Simulation summary

rhombohedral Sc₃InS₆ (R3)
functional: HSE06 with spin-orbit coupling
computed band-gap energy: 2.37 eV

rhombohedral La₃ScO₆ (R3̄)
functional: HSE06
computed direct gap Eg^dir: 5.64 eV
computed band gap in the presence of spin-orbit coupling: 5.63 eV

tetragonal Ag₂HgGeSe₄ (I4̄)
functional: r²SCAN
ρ_calc: 6.27 g/cc
E_compound − E_competing phases: 1 meV/atom
cohesive energy Ec: 2.78 eV per atom

triclinic Mg₈Cd₈Te₈Se₇S (P1)
functional: HSEsol
formation enthalpy: -0.92 eV per atom

orthorhombic HgCd₂Se₂S (Cmc2₁)
functional: r²SCAN+rVV10
cell volume per atom: 27.4 A^3/atom

orthorhombic Rb₂Zn₃GeP₄ (C222)
functional: the study of doping limits (r²SCAN, against HSE06's band edges)
n-type doping limit below the CBM: 0.12 eV
p-type dopability limit above the valence band edge: 0.06 eV

rhombohedral Y₃MoO₆ (R3̄)
functional: r²SCAN+U
formation enthalpy: -3.47 eV per atom

monoclinic HfTa₂Te₆ (C2/m)
functional: r²SCAN+D4
magnetic moment per atom: 0.00 Bohr magnetons per atom

monoclinic indium tantalate
functional: r²SCAN
separation between the self-trapped electron level and the bottom of the conduction band: 0.67 eV
self-trapping energy EST for electrons: 0.04 eV

alpha-zirconium sulphate
functional: r²SCAN
magnetic moment per atom: 0.00 Bohr magnetons per atom

orthorhombic yttrium dialuminide (Cmmm)
functional: r²SCAN
formation enthalpy: -0.39 eV per atom
observed: YAl2 (Fd-3m): formation enthalpy = -160.4 kJ/mol (Calvet calorimetry)

Y3SbO7 (Cmcm), wavelength: 193, thickness: 1000, diameter: 30, bias: 2, gap: HSE06, bands: semilocal
functional: AMSET (on r²SCAN's bands)
electron drift mobility in the photodiode: 28.9 cm²/Vs
photodiode hole mobility μh: 6.7 cm²/Vs

B2 TmAu
functional: r²SCAN, harmonic
lowest zone-center optical phonon frequency from r2SCAN (imaginary modes shown as negative): 84 cm⁻¹
highest Γ-point phonon frequency without LO-TO splitting (r2SCAN): 84 cm⁻¹
lowest r2SCAN phonon frequency at zone-boundary points q = G/2 (negative if imaginary): 21 cm⁻¹
frequency of the most unstable phonon mode from r2SCAN (negative, or 0 if all modes are stable): 0 cm⁻¹
highest frequency in the r²SCAN phonon dispersion: 133 cm⁻¹
⟨ωph⟩ (r2SCAN): 72 cm⁻¹

hexagonal C₆O₃N₆ (P6₃/m)
functional: r²SCAN+rVV10
ρ_calc: 1.65 g/cc
E_compound − E_competing phases: 245 meV/atom
cohesive energy Ec: 5.76 eV per atom

SrLaFeSnO6 (Pc)
functional: HSE06
magnetic moment per atom: 0.00 Bohr magnetons per atom

tetragonal CsAuSnS₃ (P4/mcc), (110) face
functional: r²SCAN+rVV10
surface formation energy: 0.34 J m-2

cubic NbMo (Pm3̄m)
functional: r²SCAN
magnetic moment per atom: 0.00 Bohr magnetons per atom

orthorhombic lithium orthozirconate (Cmcm)
functional: r²SCAN
electronic contribution to the dielectric constant from r2SCAN: 3.14

tetragonal LiYOSe (P4/nmm)
functional: HSE06
cell volume per atom: 16.8 A^3/atom

Na5YO4 (Immm)
functional: r²SCAN
ρ_calc: 3.12 g/cc
E_compound − E_competing phases: 56 meV/atom
cohesive energy Ec: 4.07 eV per atom

orthorhombic platinum digermanide (Pnnm), (001) face
functional: r²SCAN
work function Φ: 4.71 eV

Ba7YAl16O32 (P1)
functional: r²SCAN0
formation enthalpy: -3.35 eV per atom

Ca2CoRu3B4 (P-4m2), (001) surface
functional: RPBE
RPBE adsorption energy of H: -0.37 eV
E_ads of CO (RPBE): -1.485 eV
RPBE ΔΔE_ads (H − CO): 1.12 eV

monoclinic SrCaMgTeO₆ (Pc), (010) face
functional: r²SCAN
ionization potential (IP): 6.29 eV